Computed values

Ga2Al2P3As in P3m1, No. 156, (11-20) surface plane, 3.9-Å-thick slab by HISS+SOC -> ionization potential 6.54 eV
Al4Ga4SeSTe10 in P1, No. 1 by PBEsol -> energy of mixing from Al2Ga2STe5 and Al2Ga2SeTe5 in the Cm structure -0.325 meV/atom
Li5AgI6 in P31m by PBEsol -> bulk modulus 18 GPa
Ag2NiGaF8 in Cmmm, No. 65, (010) surface plane, 11.1-Å-thick slab by HSE06 (remark: doubtful: it includes the strain energy of another functional's geometry) -> surface energy 0.12 J/m²
Ag4Zn2Al in Cmmm, No. 65, neutral silver self-interstitial, 28-atom simulation cell, with respect to the elemental phases by PBEsol (remark: doubtful: the cells may differ in a second way, such as a distortion that only some of them made, so their differences needn't come from the stated change) -> defect formation energy -0.57 eV
Ga2Al2NP3 in P1 by WC -> computed widest gap near the Fermi level 0.299 eV, computed gap between filled and empty levels 0.299 eV
AuCu2Ag in P4/mmm by AM05 -> density of states within about 0.4 eV of the Fermi level 0.289 states/eV per atom
Sc3Te4 in C2/m, No. 12, (001) surface plane, 18.8-Å-thick slab by vdW-DF2 -> work function 4.60 eV
La3Ni4Ga2 in C2/m, No. 12, cadmium atom occupying a gallium lattice site, 1/6 substitution by PET-MAD-S 1.6 (machine-learned potential) -> substitution energy 1.18 eV
NbWPd2Si2 in P21/m, No. 11 by SevenNet-0 (machine-learned potential) (remark: without LO-TO splitting) -> top optical phonon 340 cm⁻¹
HfCo4Zn8 in C2/m, No. 12, neutral interstitial hydrogen atom, 26-atom simulation cell, with respect to the elemental phases by PBEsol -> defect formation energy -0.25 eV
SnCl2 in C2/m, neutral Sn vacancy (5-fold site), 27-atom cell by r2SCAN -> computed widest gap near the Fermi level 2.016 eV, computed gap between filled and empty levels 2.016 eV [measured: undoped SnCl2 (Pnma): band gap 3.9 eV (300 K, diffuse reflectance)]
Ba2SnBiO6 in Fm-3m, No. 225, iron atom occupying a bismuth lattice site, 1/4 substitution by PBEsol -> density of states within about 0.4 eV of the Fermi level 0.086 states/eV per atom, spin polarisation near the Fermi level -7.82 %, net spin moment of the cell 4.78 μB, largest spin moment on one atom 3.815 μB
Ba2Pt6SnGe in C2/m, No. 12, neutral platinum-site vacancy (site 1 of 2), 30-atom simulation cell, with respect to the elemental phases by BLYP (remark: doubtful: it includes the strain energy of another functional's geometry) -> defect formation energy 0.06 eV
Hf3W3C4Si2 in P3m1, No. 156 by PBEsol -> energy of formation -0.45 eV per atom
La2Pd2Pb in P4/mbm, No. 127, tin atom occupying a lead lattice site, 1/6 substitution by r2SCAN+SOC (remark: doubtful: it includes the strain energy of another functional's geometry) -> substitution energy -0.20 eV